Formula; Space group; System; Theory; Remark; Result; measured
Sc3GaN4; Pmmm, #47; +2.4% biaxial strain parallel to (010), zero out-of-plane strain; hybrid DFT (HSE06); -; computed smallest direct gap 1.622 eV; -
MgSc2Ga; P4/mmm, #123; -; DFT (r2SCAN); doubtful: two programs disagree under PBEsol; Drude plasma energy (along c) 3.746 eV; -
Mn4Al4Si3Ge; I4mm, #107; -; DFT (r2SCAN); -; magnetic moment 0.74 μB/atom; -
Zr2InAl; P4/mmm, #123; +1% biaxial strain parallel to (100), zero out-of-plane strain; hybrid DFT (HSE06); -; "density of states within about 0.2 eV of the Fermi level 0.513 states/eV per atom; mean Fermi velocity 5.189 10⁵ m/s; energy relative to the unstrained cell 3.233 meV/atom; mean in-plane stress, positive in tension 2.459 GPa"; -
TaPtAl; F-43m, #216; -; WC; -; computed smallest direct gap 0.620 eV; -
TaRe2MoP4; P3m1, #156; -; DFT (r2SCAN); -; "density 11.02 g/cm³; mean distance to the nearest neighbour 2.440 Å; lattice constant a 3.275 Å; lattice constant c 12.54 Å; mean distance from the Re site to its 6 nearest neighbours 2.430 Å"; -
PdNi2Sn4; R-3m, #166; at 12 GPa; DFT (r2SCAN); -; density of states within about 0.2 eV of the Fermi level 0.293 states/eV per atom; -
CrB3; R-3m, #166; -; hybrid DFT (HSE06); doubtful: it includes the strain energy of another functional's geometry; formation energy 0.02 eV/atom; -
Ti4NbCo5; P4/mmm, #123; at 4.5 GPa; r2SCAN+rVV10; -; volume 13.1 Å³/atom; -
AcZn2VN4; I-42m, #121; ε_[001] = +2%, uniaxial; DFT (PBEsol); -; static dielectric constant 22.9; -
LaAgMgCd4; P4/mmm; -; hybrid DFT (HSE06); -; lowest optical phonon at the zone centre (negative if imaginary) 25.67 cm⁻¹; -
BeZnSe2; I-42d; -; hybrid DFT (HSE06); -; computed band gap 3.60 eV; -
Co4Ni4AsP3; I4mm, #107; -; DFT (PBEsol); -; volume 11.1 Å³/atom; -
Na2MgHgF6; R3, #146; ε_[1-100] = +1%, uniaxial; evGW0@r2SCAN; -; computed band gap 7.08 eV; -
YAu5As; P4/mmm; -; HISS; -; density of states within about 0.2 eV of the Fermi level 0.341 states/eV per atom; -
zinc-blende beryllium sulfide; -; -2% isotropic strain within the (111) plane; r2SCAN+D3(BJ); -; volume 13.8 Å³/atom; -
BaAlGaB2O7; R3, #146; -; DFT (PBEsol); doubtful: the cell and its end members may not have kept one structure; energy of mixing from BaGa2B2O7 and BaAl2B2O7 in the R32 structure -2.276 meV/atom; -
barium peroxide; C2/m, #12; -; DFT (PBEsol); doubtful: it relaxed to a cell whose proportions differ from the given one's by over 8%; "shear modulus (Hill average) 39.18 GPa; Young's modulus (Hill average) 100.9 GPa; highest zone-centre vibration of the computed cell 915.6 cm⁻¹; Poisson's ratio (Hill average) 0.288; longitudinal speed of sound in a polycrystal 4.782 km/s; transverse speed of sound in a polycrystal 2.609 km/s"; -
LaZnAsN; R3m, #160; -; hybrid DFT (HSE06); -; computed band gap 0.00 eV; -
PbHgTeSe; Cm; -; hybrid DFT (HSE06); -; computed band gap 1.26 eV; -
Sc2RuIr; P4/mmm, #123; -; PET-OMAD-S (machine-learned potential); without LO-TO splitting; highest zone-center phonon 331 cm-1; -
MgAg2SiS4; I-4, #82; -; PET-MAD-S 1.6 (machine-learned potential); -; bulk modulus 58 GPa; -
SnPt3S8; C2/m, #12; -; DFT-LDA; -; computed band gap 0.68 eV; -
lutetium tantalate; I-4m2, #119; -; DFT-LDA; doubtful; electron effective mass 0.47 m_e; -
CaYPt4In2; P-6m2, #187; -; DFT (r2SCAN); -; resistivity at 300 K 16.7 μΩ cm; -
chalcopyrite silver indium selenide; I-42d, #122; +0.5% isotropic strain within the (110) plane; hybrid DFT (HSE06); -; "lattice constant a 6.169 Å; lattice constant c 11.95 Å; density 5.558 g/cm³; mean distance to the nearest neighbour 2.625 Å; shortest distance from Ag to its first shell of neighbours 2.678 Å; longest distance from Ag to its first shell of neighbours 2.682 Å"; "unstrained AgInSe2 (chalcopyrite, I-42d): density = 5.81 g/cm³ (X-ray); unstrained AgInSe2 (I-42d): a = 6.104, c = 11.712 Å (diffraction)"
Cs2NaInBr3Cl3; Fmm2; -; DFT (r2SCAN); doubtful; hole mass (harmonic mean over directions) 1.267 m_e; -
WCuAl; P4/nmm, #129; -; DFT (PBEsol); -; "density of states within about 0.4 eV of the Fermi level 0.426 states/eV per atom; highest zone-centre vibration of the computed cell 308.9 cm⁻¹"; -
tin telluride; Pnma, #62; -; rev-vdW-DF2; -; density of states within about 0.2 eV of the Fermi level 0.027 states/eV per atom; -
ScCu4In; F-43m; -; DFT (PBEsol); -; "shear modulus (Hill average) 67.29 GPa; Young's modulus (Hill average) 172.1 GPa; elastic constant C11 203.3 GPa; elastic constant C12 92.86 GPa; elastic constant C44 76.81 GPa; Poisson's ratio (Hill average) 0.279"; -
Na2Ga2S3Se; C2, #5; -; r2SCAN+rVV10; -; computed smallest direct gap 2.981 eV; -
Zr5NbAu2; P-4m2, #115; -; DFT (r2SCAN); -; density of states within about 0.2 eV of the Fermi level 0.807 states/eV per atom; -